Computed values

1. O₂Ti (P3₁21), substitutional N impurity at the O site (N_{O}), 1 in 18: LDA computed maximum gap around the Fermi energy 2.142 eV, computed energy gap between occupied and unoccupied states 0.029 eV [measured: O2Ti (TiO2(B)): band gap = 3.0 eV (n-type)]
2. ordered Sn₀.₅Si₀.₅C (P3m1): HSE06@PBE computed maximum gap around the Fermi energy 2.079 eV, computed energy gap between occupied and unoccupied states 2.079 eV
3. Ge7Si (P3m1): HSE06@PBE computed maximum gap around the Fermi energy 0.681 eV, computed energy gap between occupied and unoccupied states 0.681 eV
4. CdO₄SiZn (I2₁2₁2₁), substitutional P impurity at the O site (P_{O}) (site 2 of 2), 1 in 16: PBEsol+U computed maximum gap around the Fermi energy 0.708 eV, computed energy gap between occupied and unoccupied states 0.708 eV
5. ordered Ge₂.₅Si₀.₅N₄ (I4̄), substitutional O impurity at the N site (O_{N}) (next to 2 Ge and 1 Si), 6.25% O: HSE computed maximum gap around the Fermi energy 1.435 eV, computed energy gap between occupied and unoccupied states 1.011 eV, M_tot per cell 0.981 μ_B, largest atomic spin magnetic moment 0.352 μ_B
6. CdMgTe2 (P3m1), In substituting for Cd, 11.1% In: r2SCANh computed maximum gap around the Fermi energy 1.321 eV, computed energy gap between occupied and unoccupied states 0.033 eV, M_tot per cell 1 μ_B, largest atomic spin magnetic moment 0.173 μ_B
7. Ba₂O₆SnZr (I4/m), neutral Ba vacancy defect (Vac_{Ba}), 30-atom cell: GGA-PBE (remark: doubtful: the moment doesn't fit the electron count, so bands are partly filled on this k-mesh) computed maximum gap around the Fermi energy 3.712 eV, computed energy gap between occupied and unoccupied states 0.000 eV [measured: undoped BaZr0.5Sn0.5O3 (alloy, Pm-3m): band gap = 4.2 eV (UV-vis diffuse reflectance at room temperature)]
8. S₇SeSn₃Ti (Cm), substitutional Al impurity at the Sn site (Al_{Sn}) (next to 6 S), 1 in 6: revTPSS computed maximum gap around the Fermi energy 0.354 eV, computed energy gap between occupied and unoccupied states 0.000 eV
9. rutile F₂Mn, substitutional Ga impurity at the Mn site (Ga_{Mn}), 1 in 8: HSE (remark: doubtful) computed maximum gap around the Fermi energy 1.956 eV [measured: undoped F2Mn (rutile, P42/mnm): band gap = 9.0 eV]
10. GaAlO3 (R3c): revPBE computed maximum gap around the Fermi energy 3.764 eV, computed energy gap between occupied and unoccupied states 3.764 eV [measured: GaAlO3 (alloy, R-3c): band gap = 6.45 eV (film, XPS energy-loss onset)]
11. AlGaN₃Sc (P3m1): vdW-DF-cx computed maximum gap around the Fermi energy 1.319 eV, computed energy gap between occupied and unoccupied states 1.319 eV
12. S₂W, substitutional P impurity at the S site (P_{S}) in a sheet, 1 in 24: GGA-PBE computed maximum gap around the Fermi energy 1.727 eV, computed energy gap between occupied and unoccupied states 0.000 eV